DFT results

According to DFT-r2SCAN, ilmenite-type NaNbO3 [R-3] has an average volume per atom of 13 Å3/atom. As measured, it has a volume of 12.83 Å³/atom (diffraction). At the DFT-r2SCAN level, MnGeO4 [P2/c] shows an average volume per atom of 9 Å3/atom. At the r²SCAN+rVV10 level, FeCuAsI [R-3m] shows an average volume per atom of 23 Å3/atom. At the r²SCAN+rVV10 level, CuCoCr2Te6 [P3m1] shows an average volume per atom of 24 Å3/atom. According to r²SCAN+rVV10, AlBSF4 [C2] (no spin) has an average volume per atom of 13 Å3/atom. According to DFT-r2SCAN, YIn4N5 [P63mc] has an average volume per atom of 16 Å3/atom. At the r²SCAN+rVV10 level, Ti3NbAs5 [C2/m] shows an average volume per atom of 18 Å3/atom. At the r²SCAN+U+rVV10 level, CrVF8 [P-1] shows an average volume per atom of 13 Å3/atom. According to r²SCAN+rVV10, CdOI2 [P-1] has an average volume per atom of 29 Å3/atom. At the r²SCAN+rVV10 level, ZrOSe [R-3m] (no spin) shows an average volume per atom of 18 Å3/atom. According to DFT-r2SCAN, La7Ga3 [P6_3mc] has an average volume per atom of 33 Å3/atom. At the r²SCAN+rVV10 level, ScAlNb2Te6 [Imm2] shows an average volume per atom of 28 Å3/atom.